orthorhombic ordered Zr0.5Ti0.5TaN2 (Pmm2), +2% biaxial strain parallel to (001), zero out-of-plane strain by DFT (r2SCAN) → mean distance to the nearest neighbour 2.208 Å, shortest distance from Ti to its first shell of neighbours 2.235 Å, longest distance from Ti to its first shell of neighbours 2.267 Å
fcc Ar (Fm-3m) by rVV10 → volume 34.6 Å³/atom
orthorhombic Ag2HgSnTe4 (Amm2) by DFT-PBEsol → volume 33.0 Å³/atom
tetragonal NbO2 (I41/amd) by PET-OMat-S (machine-learned potential) → shear modulus (Hill average) 65.20 GPa, Young's modulus (Hill average) 174.0 GPa, energy relative to the I41/a structure 38.62 meV/atom, Poisson's ratio (Hill average) 0.334, longitudinal speed of sound in a polycrystal 6.841 km/s, transverse speed of sound in a polycrystal 3.414 km/s; vs measured: NbO2 (tetragonal, I41/a): shear modulus 97.7 GPa (298 K, Hill average from single-crystal constants, ultrasonic pulse), Poisson's ratio 0.318 (298 K, Hill average from single-crystal constants, ultrasonic pulse), longitudinal speed of sound 7.877 km/s (298 K, Hill average from single-crystal constants, ultrasonic pulse), transverse speed of sound 4.069 km/s (298 K, Hill average from single-crystal constants, ultrasonic pulse)
monoclinic Na6CdSn2 (C2/m), (100) in-plane biaxial strain of -3% by DFT (r2SCAN) → strain normal to the (100) plane 1.669 %
monoclinic BeCdHg4Zn2Te8 (Cm) by DFT (r2SCAN) → lattice constant a 30.53 Å, lattice constant b 4.465 Å, lattice constant c 7.756 Å, density 6.737 g/cm³, mean distance to the nearest neighbour 2.698 Å, β of the conventional cell 104.6 °
tetragonal Ti4MoIr3 (I4/mmm), constrained to the Hf4MoIr3 lattice by DFT (r2SCAN) → bulk modulus 109 GPa
monoclinic Cd5MgTe5S (Cm) by DFT (r2SCAN) → energy of formation -0.53 eV/atom
orthorhombic Ag2HgSnS2Te2 (Fmm2) by PET-MAD-S 1.6 (machine-learned potential) → shear modulus (Hill average) 12.30 GPa, Young's modulus (Hill average) 33.82 GPa, Poisson's ratio (Hill average) 0.375, longitudinal speed of sound in a polycrystal 3.180 km/s, transverse speed of sound in a polycrystal 1.421 km/s, elastic Debye temperature 155.1 K
hexagonal Ba2PtNiSb2 (P-6m2) by hybrid DFT (HSE06) → volume 29.1 Å³/atom
monoclinic CaSe2O5 (C2/c) by vdW-DF → hole mass (harmonic mean over directions) 2.969 m_e
triclinic ordered RbTe0.5Se0.5S2 (P1), under uniaxial strain of -2.4% in the [001] direction by PET-OMat-S (machine-learned potential) → volume 32.9 Å³/atom
tetragonal VSn4 (I-42m) by optPBE-vdW (remark: doubtful: it includes the strain energy of another functional's geometry) → energy of formation 0.09 eV/atom
Ag2CuAl (P4/mmm), on the lattice of Ni2CuAl by EAM (force field) (remark: doubtful: it relaxed to a cell whose proportions differ from the given one's by over 8%) → shear modulus (Hill average) 52.76 GPa, Young's modulus (Hill average) 147.1 GPa, elastic constant C11 264.4 GPa, elastic constant C12 237.1 GPa, elastic constant C13 206.8 GPa, elastic constant C33 262.9 GPa
CsGeO6Cl (P312), +1.6% uniaxial strain along [11-20], other dimensions held by r²SCAN+D3(BJ) (remark: doubtful) → hole mass (harmonic mean over directions) 6.072 m_e
Pt3Cu4 (R3m), +2% biaxial strain in the (0001) plane by PET-OMat-S (machine-learned potential) → volume 14.0 Å³/atom
tetragonal UCu2Si2 (P4/nmm), (100) in-plane biaxial strain of +3% by hybrid DFT (HSE06) → net moment 0.44 μB/atom; vs measured: unstrained UCu2Si2 (I4/mmm): saturation moment per atom 0.35 μB (single crystal, 2 K, magnetisation)
zircon-type USiO4 by hybrid DFT (HSE06) → largest spin moment on one atom 1.692 μB
RbHg4Bi3 (P4/mmm) by r²SCAN+D3(BJ) (remark: doubtful: it includes the strain energy of another functional's geometry) → energy of formation -0.08 eV/atom
In12C2P3N (P1), +2.4% biaxial strain in the (001) plane by HSE03 → density of states within about 0.4 eV of the Fermi level 0.233 states/eV per atom
Ta3Nb4C2N5 (R3m), at 4 GPa by DFT (r2SCAN) → volume 10.8 Å³/atom
hexagonal Xe (P63/mmc), (0001) in-plane biaxial strain of -3.6% by rVV10 → volume 51.2 Å³/atom
monoclinic BaSbO3 (C2/m), +2.25% strain along [001], no Poisson relaxation by DFT-PBEsol → energy relative to the unstrained cell 4.844 meV/atom, uniaxial stress, positive in tension 4.822 GPa
triclinic C14H14N4O4 (P-1), (100) in-plane biaxial strain of +4.5% by r²SCAN+D3(BJ) → volume 9.5 Å³/atom; vs measured: unstrained C14H14N4O4 (P-1): volume 9.93 Å³/atom (298 K, diffraction)